Simulation summary

At the DFT-HSE06 level, Sr5Ta4O15 [P-3m1, #164] shows a computed band gap of 4.57 eV. When Sr5Ta4O15 (P-3m1) is measured, the band gap is 4.75 eV (hexagonal, powder).
At the DFT-HSE06 level, MnPSe3 [R-3] shows a computed least direct gap of 2.43 eV. Experimentally, MnPSe3 (R-3) has a band gap of 2.5 eV.
According to HSEsol, MoAl31Sb8As24 [Cm, #8] has a density of 3.98 g/cm³ and an energy above competing phases of 76 meV/atom.
According to DFT-r2SCAN, Ti2Mo3Si3 [I4/m] has a volume of 14.5 Å³/atom.
At the DFT-r2SCAN level, Tb2Pd2In [P4/mbm, #127] shows a formation energy of -0.95 eV/atom.
At the G0W0 with spin-orbit coupling level, Cd2Sn2SbP3 [C2] shows a computed band gap of 0.70 eV.
At the the study of a defect (r2SCAN+rVV10, against HSE06's band edges) level, the point defect H(i) in α-HgS shows a defect's formation energy in mid-gap, under the growth that favours it of 1.03 eV and a formation energy of interstitial H⁺ at the valence-band top of -0.07 eV.
At the RPBE level, the (11-20) surface plane of Mn4Co5Ga [R-3m, #166] (slab: large) shows an adsorption energy of H by RPBE of -0.65 eV, an adsorption energy of N by RPBE of -1.15 eV and an adsorption energy of H less that of N by RPBE of 0.50 eV.